Simulation summary

Experimentally, Rb2AgTaS4 (Fddd) has a volume of 29.64 Å³/atom (diffraction). PET-MAD-S 1.6 (machine-learned potential) predicts that Rb2AgTaS4 (Fddd, No. 70) has a volume of 30.1 Å³ per atom.

GGA-PBEsol predicts that ordered YScAl0.5In0.5N3 (P2/m, No. 10) ((001) biaxial strain, ε = -1.5%) has a volume of 11.8 Å³ per atom.

GGA-PBEsol gives Li4CoCuIn2 (R3m, No. 160) a volume of 14.7 Å³ per atom.

MACE-MPA-0 (machine-learned potential) predicts that HfMnB (P-62m) has a volume of 12.0 Å³ per atom.

In experiments on ZrF4 (P42/m), the volume is 12.04 Å³/atom (293 K, diffraction). optB88-vdW gives ZrF4 (Ccce) a volume of 12.1 Å³ per atom.

PBE+D3(BJ) predicts that TaMoS4 (P-6m2) (+0.5% biaxial strain in the (0001) plane) has a volume of 18.2 Å³ per atom.

GGA-PBE gives Li6SbBi (R-3m, No. 166) ((0001) biaxial strain, ε = +0.5%) a volume of 18.6 Å³ per atom.

GGA-PBEsol gives Li2NiCl4 (Cmmm, No. 65) a volume of 18.0 Å³ per atom.

In experiments on InAs (F-43m), the volume is 27.79 Å³/atom (diffraction). DFT-LDA predicts that wurtzite indium arsenide (P63mc, No. 186) has a volume of 27.2 Å³ per atom.

In the lab, unstrained ZnGeP2 (I-42d) shows a volume of 20.05 Å³/atom (diffraction). PET-MAD-S 1.6 (machine-learned potential) predicts that chalcopyrite zinc germanium phosphide (I-42d, No. 122) ((001) biaxial strain, ε = -3%) has a volume of 19.3 Å³ per atom.

PET-OMat-S (machine-learned potential) predicts that AuGa3 (Pm-3n, No. 223) has a volume of 18.8 Å³ per atom.

WC predicts that ordered Sn0.5Ge0.5 (Pmna, No. 53) ((001) biaxial strain, ε = +0.5%) has a volume of 29.3 Å³ per atom.